Sn3ZnO4 in Cm
functional: GGA-PBE
remark: doubtful: it includes the strain energy of another functional's geometry
formation energy: -1.1 eV/atom

rhombohedral SnSi6Ge7 in R3m, uniaxial strain ∥ [0001]: +1%
functional: GFN1-xTB (tight binding)
cell volume per atom: 24 A^3/atom

tetragonal NiGaSn intermetallic in I4mm
functional: PET-OMat-S (machine-learned potential)
elastic modulus C11: 71.89 GPa
elastic modulus C12: 58.40 GPa
elastic modulus C13: 28.04 GPa
elastic modulus C33: 53.76 GPa
elastic modulus C44: -136.1 GPa

cubic perovskite yttrium orthoaluminate
functional: r2SCAN meta-GGA
calculated E_g (direct): 4.024 eV

rhombohedral CoPt2NiSi2 (cobalt platinum nickel silicide) in R-3m
functional: r2SCAN meta-GGA
remark: doubtful: it includes the strain energy of another functional's geometry
formation energy: -0.2 eV/atom

trigonal Al3Te2S in P-3m1
functional: r2SCAN meta-GGA
cell volume per atom: 22 A^3/atom

hexagonal Sr2Pd5Cd5 intermetallic in P-6m2
functional: GGA-PBEsol
remark: without LO-TO splitting
ω_max(Γ): 244 cm⁻¹

tetragonal Mg6Zn2AlN (magnesium zinc aluminum nitride) in P4/mmm
functional: PET-OMat-S (machine-learned potential)
elastic modulus C44: 1.40 GPa

cubic Zr6Fe8Cu15 intermetallic in Fm-3m
functional: GGA-PBE
maximum local spin moment: 2.410 Bohr magnetons

rhombohedral ordered Hf0.2Zr0.4Ti0.4N in R3m, (0001) plane strained biaxially by -0.75%
functional: GGA-PBEsol
unit cell dimension a: 3.096 Å
length of lattice vector c: 38.43 Å
ρ: 8.225 g/cm³
average nearest-neighbor distance ⟨d_NN⟩: 2.183 Å
minimum first-shell distance around N: 2.131 Å
maximum distance from N to its first-shell neighbors: 2.273 Å

NiBr2, sheet, +1% uniaxial strain in its plane, at right angles to a shortest lattice vector
functional: GGA-PBE
CBM depth below vacuum: 5.0 eV

monoclinic ordered Sc0.5Al0.5N in C2/m, uniaxial strain ∥ [001]: -2%
functional: HSE06 hybrid DFT
calculated E_g (direct): 2.787 eV

trigonal Hg2ZnSe3 (mercury zinc selenide) in P3m1
functional: GGA-PBEsol
formation energy: -0.3 eV/atom

LaH2F in P6/mmm
functional: DFT-LDA
cell volume per atom: 17 A^3/atom

monoclinic CSi7 in Cm, +1.5% biaxial strain in (001), no Poisson relaxation
functional: GGA-PBEsol
average nearest-neighbor distance ⟨d_NN⟩: 2.148 Å
minimum first-shell distance around C: 1.929 Å
maximum distance from C to its first-shell neighbors: 2.113 Å

ZrSSe, sheet, in the SnSSe lattice
functional: PBEsol+SOC
IP: 5.8 eV

hexagonal SbVSe4 in P-6m2, (0001) plane strained biaxially by +1%
functional: PBE+D3(BJ)
unit cell dimension a: 3.499 Å
length of lattice vector c: 12.75 Å
ρ: 6.002 g/cm³
average nearest-neighbor distance ⟨d_NN⟩: 2.662 Å
minimum first-shell distance around Se: 2.541 Å
maximum distance from Se to its first-shell neighbors: 2.782 Å

HfMo3N4 in P-3m1
functional: PET-MAD-S 1.6 (machine-learned potential)
shear modulus (VRH average): 169.9 GPa
E_VRH: 428.0 GPa
elastic modulus C11: 439.5 GPa
elastic modulus C12: 184.0 GPa
elastic modulus C13: 214.5 GPa
elastic modulus C33: 603.7 GPa

orthorhombic MnCoPtNi intermetallic in Pmmm, (001) plane strained biaxially by +4.5%
functional: DFT-LDA
calculated energy band gap: 0.0 eV

rhombohedral ordered InGa0.5Al0.5O3 in R3, pressure: 2 GPa
functional: GGA-PBEsol
directionally averaged hole effective mass (harmonic mean): 1.924 m_0

MoSn2 in P6222, +1.6% biaxial strain in the (0001) plane
functional: SevenNet-l3i5 (machine-learned potential)
remark: doubtful: it relaxed to a cell whose proportions differ from the given one's by over 8%
elastic strain energy: 1.536 meV per atom
mean in-plane normal stress in the tension-positive convention: 0.711 GPa

CsCl-type cobalt aluminide, pressure: 9 GPa
functional: MS2
calculated energy band gap: 0.0 eV
experiment: CoAl (Pm-3m) at ambient pressure: band gap = 0 eV (metallic, no gap)

α-tin monoxide in P4/nmm, +2% biaxial strain in (001), no Poisson relaxation
functional: r2SCAN+D3(BJ)
remark: doubtful
elastic strain energy: 7.681 meV per atom

tetragonal Pb3Ti2SnO9 (lead titanium tin oxide) in P4mm, (100) plane strained biaxially by +2%
functional: HSE06 hybrid DFT
calculated E_g (direct): 3.565 eV

trigonal GaSc2BN4 in P3m1, in the GaAl2BN4 lattice
functional: GGA-PBE
calculated E_g (direct): 2.400 eV

rock salt lead telluride
functional: DFT-LDA
cell volume per atom: 32 A^3/atom
experiment: volume = 33.90 Å³/atom (diffraction)

tetradymite-type Sb2SeTe2 in R-3m
functional: PET-OMAD-S+D3(BJ) (machine-learned potential)
softest optical mode frequency at q = 0 (negative if unstable): 53.32 cm⁻¹

tetragonal FeYAsS in P4/nmm, magnetic moments reversed on every other (001) plane
functional: GGA-PBE
cell volume per atom: 20 A^3/atom

cubic Ag2Cu3Se4 (silver copper selenide) in P-43m
functional: DFT-LDA
cell volume per atom: 21 A^3/atom

rhombohedral Ga5AlAs6 (gallium aluminum arsenide) in R3
functional: PET-MAD-S 1.6 (machine-learned potential)
softest optical mode frequency at q = 0 (negative if unstable): 65.33 cm⁻¹

rhombohedral PbSiAsSb in R3m
functional: DFT-LDA
formation energy: 0.2 eV/atom

tetragonal ordered Hf0.5Zr0.5S2 in I-4m2
functional: SevenNet-0+D3(BJ) (machine-learned potential)
cell volume per atom: 22 A^3/atom